DFT results

## CsF4Mn (space group P4/mbm)
DFT-r2SCAN results
V/N: 17 Å^3/atom
observed: CsF4Mn (P4/nmm): volume = 16.66 Å³/atom (diffraction)

## OsV5W2 (space group Amm2)
DFT-r2SCAN results
V/N: 14 Å^3/atom